Simulation summary

crystal & functional & average volume per atom [Å³/atom] & lab value \\
\hline
α-Zr2N2S & MS2 & 14.5 & volume 14.43 Å³/atom (diffraction) \\